Calculated properties

## MgGa2O4 (space group Cmcm)
r2SCAN+D4 results
static relative permittivity: 26
expt.: MgGa2O4 (alloy, Fd-3m): static permittivity 9.4 (microwave Hakki-Coleman resonator)

## LaLuO3 (space group P-6m2)
DFT-PBEsol results
static relative permittivity: 14
expt.: LaLuO3 (perovskite, Pnma): static permittivity 22 (single crystal)

## Ga3Al2BN6 (space group P3m1)
DFT-PBEsol results
static relative permittivity: 13

## CsSbCl6 (space group R-3), -1.2% equibiaxial strain in (0001)
DFT-PBEsol results
static relative permittivity: 6

## NaInO2 (space group R-3m)
r2SCAN+D4 results
static relative permittivity: 10

## BaScGeF (space group P4/nmm), ε_biax = +2% in the (110) plane, all other strains zero
DFT (r2SCAN) results
remark: doubtful
static relative permittivity: 20

## Ba3HfTi2O9 (space group P-3m1)
LDA+U results
static relative permittivity: 71

## InScAl3N5 (space group R3m), +1.2% uniaxial deformation along [0001]
DFT (r2SCAN) results
static relative permittivity: 10

## wurtz-stannite MgCu2SiS4, -3.6% equibiaxial strain in (010)
DFT-PBEsol results
static relative permittivity: 9

## ordered Mg0.25Zn0.75F2 (space group Immm)
DFT-PBEsol results
static relative permittivity: 7

## ilmenite-type MgTiO3, -3.6% uniaxial deformation along [1-100]
DFT (r2SCAN) results
static relative permittivity: 17
expt.: unstrained MgTiO3 (R-3): static permittivity 17 (ceramic, at 1 MHz)

## AuPbAs (space group R3m)
DFT (r2SCAN) results
remark: doubtful
static relative permittivity: 18

## SrHfO3 (space group R-3), -1% equibiaxial strain in (0001)
DFT (r2SCAN) results
static relative permittivity: 12
expt.: unstrained SrHfO3 (orthorhombic perovskite, Pnma): static permittivity 26.2 (300 K, parallel-plate capacitance)

## RbNaZnS2 (space group C2/c), [010]–[100] shear strain: +1.8%
DFT-PBEsol results
static relative permittivity: 10

## ordered Sn0.75Ge0.25O2 (space group P-4m2), +1% equibiaxial strain in (110)
DFT-PBEsol results
static relative permittivity: 16

## RaAs2O6 (space group P-31m)
DFT (r2SCAN) results
static relative permittivity: 10

## Al2SSe2 (space group Cc), +2% equibiaxial strain in (010)
DFT-PBEsol results
static relative permittivity: 9

## ordered MgSb0.5As1.5 (space group C2)
DFT-PBEsol results
remark: doubtful
static relative permittivity: 19

## FrKF2 (space group R-3m)
DFT-PBEsol results
static relative permittivity: 9

## Rb2InScS4 (space group P2/m), same cell size and shape as Rb2YScS4
DFT (r2SCAN) results
static relative permittivity: 15

## Rb2AuCuSe2 (space group C2/m), -1% uniaxial deformation along [100]
DFT-PBEsol results
static relative permittivity: 9

## Y2BiSbSe6 (space group Pm)
DFT-PBEsol results
remark: doubtful
static relative permittivity: 31

## BaPdO3 (space group P6_3mc)
DFT-PBEsol results
static relative permittivity: 15

## AlNbO4 (space group F-43m)
DFT-PBEsol results
static relative permittivity: 4
expt.: AlNbO4 (C2/m): static permittivity 12 (ceramic, microwave frequency)

## RbKLi2Se2 (space group P4mm), ε_biax = +3% in the (110) plane, all other strains zero
DFT (LDA) results
static relative permittivity: 9

## CaAuO2 (space group C2/m)
DFT-PBEsol results
static relative permittivity: 18

## ordered CaSe0.25Te0.75 (space group Cmmm), +3% uniaxial deformation along [010]
DFT-PBEsol results
static relative permittivity: 14

## CsO (space group Cmce)
DFT-PBEsol results
static relative permittivity: 9

## K2H6GeO6 (space group R-3)
DFT (r2SCAN) results
static relative permittivity: 6

## La3NOS2 (space group C2/m), [100]–[010] shear strain: +1.5%
DFT-PBEsol results
static relative permittivity: 18

## RbLiSnCl6 (space group P312), pressure: 1 GPa
r2SCAN+D3(BJ) results
static relative permittivity: 5

## In2H2O2SeS (space group Pm)
DFT (r2SCAN) results
static relative permittivity: 9